{"compound": "PtNi₃PbSi", "space_group": "P3m1", "method": "TPSS", "density of states within about 0.4 eV of the Fermi level [states/eV per atom]": 0.582}
{"compound": "SrBiFeMnO6", "space_group": "R3", "method": "DFT-PBE", "lattice constant a [Å]": 5.561, "lattice constant c [Å]": 13.51, "density [g/cm³]": 6.929, "mean distance to the nearest neighbour [Å]": 2.051}
{"compound": "TiGe₂O₆", "space_group": "C222", "system": "constrained to the SnGe₂O₆ lattice", "method": "DFT-PBEsol", "computed band gap [eV]": 3.9}
{"compound": "FeTaTe4", "space_group": "P2/m", "method": "DFT (LDA)", "density of states within about 0.2 eV of the Fermi level [states/eV per atom]": 0.583, "spin polarisation near the Fermi level [%]": -33.77, "largest spin moment on one atom [μB]": 0.838}
{"compound": "HfNbO₄", "space_group": "I4₁md", "method": "PW91", "density of states within about 0.4 eV of the Fermi level [states/eV per atom]": 0.517}
{"compound": "Cd₃Se₂Te", "space_group": "P3m1", "system": "(0001) plane strained biaxially by +3%, remaining dimensions unchanged", "method": "DFT-PBEsol", "lowest optical phonon at the zone centre (negative if imaginary) [cm⁻¹]": 30.16}
{"compound": "1T-HfSe₂", "space_group": "P-3m1", "system": "biaxial ε∥ = +0.5%, (0001) plane", "method": "GW (G0W0 from PBE)", "computed band gap [eV]": 0.9, "lab value": "unstrained HfSe2 (P-3m1): band gap 1.0 eV (295 K, scanning tunnelling spectroscopy)"}
{"compound": "Na2CoO2F", "space_group": "P-3m1", "method": "DFT-r2SCAN", "net moment [μB/atom]": 0.0}
{"compound": "W2S3Te", "space_group": "Imm2", "method": "PBE+D3(BJ)", "lattice constant a [Å]": 3.234, "lattice constant b [Å]": 25.82, "lattice constant c [Å]": 5.559, "density [g/cm³]": 8.462, "mean distance to the nearest neighbour [Å]": 2.458, "shortest distance from W to its first shell of neighbours [Å]": 2.393}
{"compound": "Li₅CrSi₂O₈", "space_group": "C2", "method": "PBE+U", "lattice constant a [Å]": 7.313, "lattice constant b [Å]": 7.714, "lattice constant c [Å]": 6.178, "β of the conventional cell [°]": 91.00}
{"compound": "corundum V₂O₃", "system": "biaxial ε∥ = -0.75%, (0001) plane", "method": "SevenNet-0 (machine-learned potential)", "remark": "doubtful: it relaxed to a cell whose proportions differ from the given one's by over 8%", "volume [Å³/atom]": 11, "lab value": "unstrained V2O3 (R-3c): volume 9.88 Å³/atom (diffraction)"}
{"compound": "SnGeSi4O12", "space_group": "C2", "system": "+2% biaxial strain in the (001) plane, other dimensions held", "method": "DFT-PBE", "remark": "doubtful", "hole mass (harmonic mean over directions) [m_e]": 3.382}
{"compound": "monoclinic InSe", "space_group": "C2/m", "system": "uniaxially strained by +1.5% along [010]", "method": "PET-OMAD-S+D3(BJ) (machine-learned potential)", "energy relative to the unstrained cell [meV/atom]": 1.005, "uniaxial stress, positive in tension [GPa]": 0.853}
{"compound": "AuGaOS", "space_group": "P3m1", "method": "DFT-PBEsol", "density [g/cm³]": 8.002, "mean distance to the nearest neighbour [Å]": 2.159, "lattice constant a [Å]": 3.350, "lattice constant c [Å]": 6.721, "mean distance from the Au site to its 4 nearest neighbours [Å]": 2.453}
{"compound": "LiVCl₄", "space_group": "I4₁md", "method": "DFT-PBEsol", "largest spin moment on one atom [μB]": 1.852}
{"compound": "FeCoPd₂", "space_group": "F-43m", "method": "DFT-PBEsol", "net moment [μB/atom]": 1.4}